Calculated properties

At the hybrid DFT (HSE06) level, La incorporated on the U sublattice (12-fold site) in U₂Cu₂As₃O [P4/nmm] (12.5% La doping) shows a M_tot per cell of 14.35 μ_B and a highest spin magnetic moment among all atomic sites of 1.976 μ_B. At the MS1 level, Sn₂GeSi (110) [I-42d] (film thickness: 8.6 Å, termination: H) shows a computed lowest direct bandgap of 1.473 eV. At the DFT-LDA level, LaPSe (110) [Pnma] (10.3 Å slab) shows an ionization potential (IP) of 4.04 eV. According to MACE-MPA-0 (machine-learned potential), Ni₈Au [I4/mmm] has a modulus of rigidity (Hill average) of 81.91 GPa, a VRH Young's modulus of 214.8 GPa, an elastic stiffness c11 of 315.0 GPa, an elastic stiffness c12 of 98.64 GPa, an elastic stiffness c13 of 157.9 GPa and an elastic stiffness c33 of 249.9 GPa. At the DFT (r2SCAN) level, Ta₂NbW₄ [Cm] shows an a of 4.572 Å, a b of 3.204 Å and a c-axis lattice parameter of 16.10 Å. At the r²SCAN+D4 level, the (100) surface of Hg3STe2 [Imm2] (6.7 Å film) shows an electron affinity of 4.22 eV. At the DFT (PBEsol) level, neutral H at an interstitial site in Nb₂MoAl₃N₆ [P3m1] (48-site supercell) (remark: doubtful: the cells may differ in a second way, such as a distortion that only some of them made, so their differences needn't come from the stated change) shows an electronic density of states near the Fermi level (within about 0.4 eV) of 0.454 states/eV per atom. According to mBEEF, a (010) film of Y6C2NTe3 (about 11 Å thick ({11-20} on the underlying hexagonal axes), with Se for the outermost Te) has a work function φ of 3.11 eV. According to HISS, Zr₃PdPt₃As₄ [Cm] (remark: doubtful: it includes the strain energy of another functional's geometry) has an enthalpy of mixing ΔH_mix from the I-42m end members Zr₃Pt₄As₄ and Zr₃Pd₄As₄ of -1.570 meV/atom. In experiments on CuWO4 (P-1), the ordered moment is 0.67 μB (triclinic cuproscheelite, for Cu). According to DFT-LDA, triclinic CuWO4 [P-1] (remark: not the ground state) has an electronic density of states near the Fermi level (within about 0.4 eV) of 0.392 states/eV per atom and a highest spin magnetic moment among all atomic sites of 0.001 μ_B. At the HSEsol+SOC level, the (010) surface of Ag2SiTe3 [Imm2] (19.4 Å film) (remark: doubtful: the gap is so narrow that the bands may be crossed or inverted) shows a computed bandgap of 0.13 eV. According to DFT (r2SCAN), Cu₃Sn [P6₃/mmc] has an electronic density of states near the Fermi level (within about 0.4 eV) of 0.269 states/eV per atom.